Calculated properties

r2SCAN predicts that hexagonal Ac1 Rb1 S2 (No. 194) has a volume of 33.1 Å³ per atom.

HSE06 predicts that Zn4CuGaAs (P4/mmm) has a volume of 16.5 Å³ per atom.

BEEF-vdW gives rhombohedral As4 Ga2 In5 Sb3 (No. 160) (-3.6% [0001] uniaxial strain) a volume of 30.9 Å³ per atom.

Experimentally, unstrained MoS2 (R3m) has a volume of 17.68 Å³/atom (diffraction). LDA+SOC gives rhombohedral molybdenum(IV) sulfide (+2% [1$\bar{1}$00] uniaxial strain) a volume of 17.1 Å³ per atom.

Experimentally, TiAu (Pm-3m) has a volume of 17.23 Å³/atom (diffraction). PBEsol gives B19 TiAu (No. 51) a volume of 16.3 Å³ per atom.

In experiments on unstrained KLaS2 (R-3m), the volume is 28.79 Å³/atom (300 K, diffraction). SOGGA gives rhombohedral potassium lanthanum sulfide (No. 166) (+3% [1$\bar{1}$00] uniaxial strain) a volume of 28.3 Å³ per atom.

r2SCAN gives orthorhombic lanthanum lutetium oxide (No. 62) (+1% [100] uniaxial strain) a volume of 14.7 Å³ per atom.

PET-MAD-S 1.6 (machine-learned potential) gives tetragonal Al2 Ga1 Zn2 (No. 139) a volume of 17.6 Å³ per atom.

rev-vdW-DF2 predicts that hexagonal ordered Ge$_{0.5}$Si$_{0.5}$C (No. 187) (-1% [11$\bar{2}$0] uniaxial strain) has a volume of 15.0 Å³ per atom.

Experiment gives TaB2 (P6/mmm) a volume of 8.93 Å³/atom (diffraction). PBEsol predicts that orthorhombic tantalum diboride (No. 59) has a volume of 10.3 Å³ per atom.

PBEsol predicts that monoclinic Hf1 N3 Na1 Zr1 (No. 12) has a volume of 12.6 Å³ per atom.

optB88-vdW gives tetragonal barium tungsten oxide ((001) biaxial strain, ε = -3%) a volume of 16.3 Å³ per atom.

r2SCAN gives VMnAl2 (F-43m) (-3% uniaxial strain along [110]) a volume of 12.6 Å³ per atom.

HSE06 gives triclinic Cu1 Hg1 Na1 S1 Se3 Si1 (No. 1) a volume of 24.3 Å³ per atom.

Experimentally, RuHf (Pm-3m) has a volume of 16.77 Å³/atom (diffraction). r2SCAN predicts that B2 RuHf has a volume of 16.8 Å³ per atom.

When Sb2Se3 (Pnma) is measured, the volume is 26.92 Å³/atom (diffraction). r²SCAN+D3(BJ) predicts that trigonal antimony(III) selenide (No. 164) has a volume of 27.5 Å³ per atom.